Simulation summary

GeSe2 in Ibam, in the SiSe2 lattice | HSE06@PBE | calculated band gap: 1.22 eV; vs measured: unstrained GeSe2 (amorphous): optical gap 2.1 eV (298 K)
NbSi3C2Ge2 in Amm2 | PET-OMat-S (machine-learned potential) (remark: doubtful: it relaxed to a cell whose proportions differ from the given one's by over 8%) | volume: 16.0 Å³/atom
Pd2PtVSi4 in Pm | PET-OMat-S (machine-learned potential) (remark: without LO-TO splitting) | top optical phonon: 387 cm-1
Ta6CN2 in C2/m | PET-OMat-S (machine-learned potential) | shear modulus (Hill average): 103.0 GPa | Young's modulus (Hill average): 272.1 GPa | Poisson's ratio (Hill average): 0.320 | longitudinal speed of sound in a polycrystal: 5.062 km/s | transverse speed of sound in a polycrystal: 2.603 km/s | elastic Debye temperature: 363.1 K
PbMg4SiO8 in F-43m | HSE06@PBE | calculated smallest direct gap: 3.444 eV
ordered GaTe0.25Se0.5S0.25 in P3m1 | PBE+D4 (remark: doubtful: it includes the strain energy of another functional's geometry) | energy of formation: -0.49 eV/atom
TiSi2C3 in P3m1 | PBE (remark: doubtful: it includes the strain energy of another functional's geometry) | energy of formation: -0.17 eV/atom
ordered TlI0.5Br0.5 in P4/mmm | PBEsol | density: 6.678 g/cm³ | mean distance to the nearest neighbour: 3.367 Å | lattice constant a: 4.761 Å | lattice constant c: 6.753 Å | mean distance from the I site to its 6 nearest neighbours: 3.370 Å
W7Mo in P-4m2 | PBEsol | volume: 15.9 Å³/atom
Sc5In2N7 in R-3m, +1.5% biaxial strain in the (0001) plane | PBE | volume: 12.2 Å³/atom
Mg2Cd3Sn3O8 in C2 | r2SCAN | mean electron mass: 1.04 m_e
ScKO2 in R-3m, +1.6% equibiaxial strain in (0001) | PBE (remark: doubtful) | energy relative to the unstrained cell: 5.291 meV/atom
ordered Sr0.5Ca0.5HfO3 in Cmmm | r2SCAN+D3(BJ)-ATM | lowest optical phonon at the zone centre (negative if imaginary): -96.62 cm⁻¹
NbTaO5 in Pmn21 | LDA | hole mass (harmonic mean over directions): 2.199 m_e
ordered AlP0.2As0.6Sb0.2 in R3m | PBE+D3 | mean electron mass: 0.33 m_e
anatase TiO2 in I41/amd | PBEsol | lowest optical phonon at the zone centre (negative if imaginary): 139.6 cm⁻¹
Ge2Ga2Se5 in P-3m1 | rev-vdW-DF2 | volume: 22.2 Å³/atom
Cr2SeO6 in P42/mnm | r2SCAN | net moment: 0.00 μB/atom
wurtzite BeSe in P63mc | LDA (VWN) | calculated band gap: 3.18 eV; vs measured: BeSe (F-43m): band gap 4.2 eV
ordered Si0.5Ge0.5 in P3m1, uniaxial strain ε = -0.5% along [1-100] | Tersoff (force field) (remark: without LO-TO splitting) | top optical phonon: 503 cm-1; vs measured: Si0.5Ge0.5 (diamond-type random alloy, Fd-3m): highest zone-centre phonon 490 cm⁻¹ (film, 300 K, Raman scattering)
GeSi11 in P-4m2, +2.4% equibiaxial strain in (001) | GFN1-xTB (tight binding) | volume: 22.7 Å³/atom
ordered HgS0.5Se0.25Te0.25 in P3m1, P3m1 ordered phase, 40% dissimilar pairs | PBE | energy relative to the P3m1 order with 20% unlike pairs: 0.273 meV/atom
Ag8EuP4 in I4/m | PBE+U | volume: 19.7 Å³/atom
VBiO4 in Cmmm | PBE | lattice constant a: 7.041 Å | lattice constant b: 7.133 Å | lattice constant c: 3.139 Å | density: 6.825 g/cm³ | mean distance to the nearest neighbour: 1.961 Å; vs measured: VBiO4 (pucherite, Pbcn): density 6.63 g/cm³ (calculated from unit cell, X-ray)
Hf3TiV8 in R3m | PBE | volume: 16.0 Å³/atom
ordered Sn0.5GeSi1.5N4 in Pm, -3% strain along [100], no Poisson relaxation | HSE06@PBE | calculated smallest direct gap: 4.276 eV
VAgS3 in R3c | PBEsol | lowest optical phonon at the zone centre (negative if imaginary): 72.88 cm⁻¹
cubic Na3SbS4, uniaxial strain ε = +2% along [111] | WC | calculated smallest direct gap: 1.792 eV
Ti3W3Al2C4 in P-3m1, -2.25% biaxial strain in the (10-10) plane | PBE | volume: 12.0 Å³/atom
TiCu2Cs2Se4 in P42/mcm, -2% equibiaxial strain in (001) | PBEsol | strain normal to the (001) plane: 1.808 %
ordered Mg0.4Cd0.2Zn0.4O in R3m, uniaxial strain ε = -2% along [11-20] | PBE | mean electron mass: 0.22 m_e
SbAlNP in R3m, in the GaAlNP lattice | PET-MAD-S 1.6 (machine-learned potential) | lowest optical phonon at the zone centre (negative if imaginary): 84.34 cm⁻¹